DFT results

With PET-OMAD-S (machine-learned potential), we obtain for ordered Cd0.5Zn0.5Te (P3m1, trigonal) (remark: without LO-TO splitting) a highest phonon wavenumber at q = 0 (without LO–TO splitting) of 176 cm⁻¹. With PET-OMat-S (machine-learned potential), we obtain for Sc5In2N7 (C2/m) (C2/m order with 38% unlike pairs) (remark: without LO-TO splitting) a highest phonon wavenumber at q = 0 (without LO–TO splitting) of 601 cm⁻¹. With DFT (LDA), we obtain for argutite (GeO2) (at p = 4 GPa) (remark: without LO-TO splitting) a highest phonon wavenumber at q = 0 (without LO–TO splitting) of 862 cm⁻¹. Measurements on GeO2 (rutile-type, P42/mnm) at ambient pressure find a highest zone-centre phonon of 873 cm⁻¹ (300 K, micro-Raman spectroscopy). Calculations on CuKN2Ti (P-4m2, tetragonal) ((001)-plane biaxial strain: +1%) with DFT (PBEsol) (remark: without LO-TO splitting) yield a highest phonon wavenumber at q = 0 (without LO–TO splitting) of 530 cm⁻¹. With DFT (LDA), we obtain for AuGa2Li (Fm-3m, cubic) (remark: without LO-TO splitting) a highest phonon wavenumber at q = 0 (without LO–TO splitting) of 303 cm⁻¹. Calculations on HfZr2N3 (C2/m) with SevenNet-0 (machine-learned potential) (remark: without LO-TO splitting) yield a highest phonon wavenumber at q = 0 (without LO–TO splitting) of 475 cm⁻¹. With DFT (PBEsol), we obtain for BaCdH2Sn (P3m1, trigonal) (remark: doubtful: differences from other cells or methods may come from unequal k-meshes, smearings or other settings; without LO-TO splitting) a highest phonon wavenumber at q = 0 (without LO–TO splitting) of 1338 cm⁻¹. Calculations on CaMg4O5 (Immm, orthorhombic) with SevenNet-l3i5+D3(BJ) (machine-learned potential) (remark: without LO-TO splitting) yield a highest phonon wavenumber at q = 0 (without LO–TO splitting) of 619 cm⁻¹. With PBE+D3(BJ), we obtain for S2Se2SiSn (P2/m, monoclinic) (remark: without LO-TO splitting) a highest phonon wavenumber at q = 0 (without LO–TO splitting) of 424 cm⁻¹. With DFT (PBE), we obtain for InGa3As2Sb2 (Cmm2) (remark: without LO-TO splitting) a highest phonon wavenumber at q = 0 (without LO–TO splitting) of 218 cm⁻¹. With DFT (PBE), we obtain for O2SeY2 (P-3m1, trigonal) (uniaxially strained by -1% along [0001]) (remark: without LO-TO splitting) a highest phonon wavenumber at q = 0 (without LO–TO splitting) of 449 cm⁻¹. Calculations on an ultrathin sheet of ClNZr (uniaxial strain of -0.75% in the sheet plane, transverse to the shortest primitive vector) with SevenNet-0 (machine-learned potential) (remark: without LO-TO splitting) yield a highest phonon wavenumber at q = 0 (without LO–TO splitting) of 528 cm⁻¹. With PET-MAD-S 1.6 (machine-learned potential), we obtain for PbSe6Sn2Sr (Imm2, orthorhombic) (remark: without LO-TO splitting) a highest phonon wavenumber at q = 0 (without LO–TO splitting) of 199 cm⁻¹. Calculations on wurtzite CuCl (P63mc) with GFN1-xTB (tight binding) (remark: without LO-TO splitting) yield a highest phonon wavenumber at q = 0 (without LO–TO splitting) of 256 cm⁻¹. In experiments on CuCl (F-43m), the highest zone-centre phonon is 173 cm⁻¹ (single crystal, 80 K, Raman). With DFT (r2SCAN), we obtain for beta-N2SZr2 (remark: without LO-TO splitting) a highest phonon wavenumber at q = 0 (without LO–TO splitting) of 647 cm⁻¹. With DFT (PBE), we obtain for LaFe3Si2 (P6/mmm) (remark: not the ground state; without LO-TO splitting) a highest phonon wavenumber at q = 0 (without LO–TO splitting) of 404 cm⁻¹. With MACE-MPA-0 (machine-learned potential), we obtain for Cu3Ni3Sn2 (Pm, monoclinic) (remark: without LO-TO splitting) a highest phonon wavenumber at q = 0 (without LO–TO splitting) of 214 cm⁻¹. Calculations on CuIn5Se8 (F-43m, cubic) with SevenNet-l3i5 (machine-learned potential) (remark: without LO-TO splitting) yield a highest phonon wavenumber at q = 0 (without LO–TO splitting) of 188 cm⁻¹. Calculations on InTi3 (P63/mmc, hexagonal) (using the Ti3Al cell parameters) with SevenNet-l3i5 (machine-learned potential) (remark: without LO-TO splitting) yield a highest phonon wavenumber at q = 0 (without LO–TO splitting) of 262 cm⁻¹. Calculations on LaO6Pb2Ta (Pmm2, orthorhombic) with PET-OMat-S (machine-learned potential) (remark: without LO-TO splitting) yield a highest phonon wavenumber at q = 0 (without LO–TO splitting) of 816 cm⁻¹. With PET-OMAD-S (machine-learned potential), we obtain for Cs2Ge2Cl3Br3 (Cm) (remark: without LO-TO splitting) a highest phonon wavenumber at q = 0 (without LO–TO splitting) of 241 cm⁻¹. Calculations on AgMo (Cmmm, orthorhombic) (uniaxially strained by -2.4% along [100]) with DFT (PBEsol) (remark: without LO-TO splitting) yield a highest phonon wavenumber at q = 0 (without LO–TO splitting) of 211 cm⁻¹. With DFT (r2SCAN), we obtain for zinc-blende AlP (F-43m) (-1.6% uniaxial strain along [110]) (remark: without LO-TO splitting) a highest phonon wavenumber at q = 0 (without LO–TO splitting) of 445 cm⁻¹. When unstrained AlP (zincblende, F-43m) is measured, the zone-centre TO phonon is 54.5 meV. Calculations on Au2Zr (I4/mmm, tetragonal) with PET-OMat-S (machine-learned potential) (remark: without LO-TO splitting) yield a highest phonon wavenumber at q = 0 (without LO–TO splitting) of 171 cm⁻¹. Calculations on Au2La (P6/mmm, hexagonal) with DFT (r2SCAN) (remark: without LO-TO splitting) yield a highest phonon wavenumber at q = 0 (without LO–TO splitting) of 133 cm⁻¹. Calculations on ordered CdS0.75Se0.25 (Pmm2, orthorhombic) ((001) in-plane biaxial strain of +1.6%, no out-of-plane cell relaxation) with Stillinger-Weber (force field) (remark: without LO-TO splitting) yield a highest phonon wavenumber at q = 0 (without LO–TO splitting) of 367 cm⁻¹. With DFT (LDA), we obtain for CuAu-ordered In0.5Ga0.5Sb (remark: without LO-TO splitting) a highest phonon wavenumber at q = 0 (without LO–TO splitting) of 205 cm⁻¹. With PET-OMat-S (machine-learned potential), we obtain for CaMn3Te4 (P-3m1) (remark: not the ground state; without LO-TO splitting) a highest phonon wavenumber at q = 0 (without LO–TO splitting) of 206 cm⁻¹. With PET-OMat-S (machine-learned potential), we obtain for zinc-blende AlAs (F-43m) (-2% biaxial strain in the (001) plane) (remark: without LO-TO splitting) a highest phonon wavenumber at q = 0 (without LO–TO splitting) of 359 cm⁻¹. In the lab, unstrained AlAs (zinc blende, F-43m) shows a highest zone-centre phonon of 363 cm⁻¹ (Raman). Calculations on PdSSe (P21/c, monoclinic) (uniaxially strained by -0.5% along [001]) with rVV10 (remark: without LO-TO splitting) yield a highest phonon wavenumber at q = 0 (without LO–TO splitting) of 400 cm⁻¹. Calculations on Ge2Si2Ti3V (Pmmm, orthorhombic) with PET-OMAD-S (machine-learned potential) (remark: without LO-TO splitting) yield a highest phonon wavenumber at q = 0 (without LO–TO splitting) of 392 cm⁻¹. With PET-OMAD-S+D3(BJ) (machine-learned potential), we obtain for AsCd2I (P3m1, trigonal) (strained +4.5% in shear between [0001] and [1-100]) (remark: without LO-TO splitting) a highest phonon wavenumber at q = 0 (without LO–TO splitting) of 226 cm⁻¹.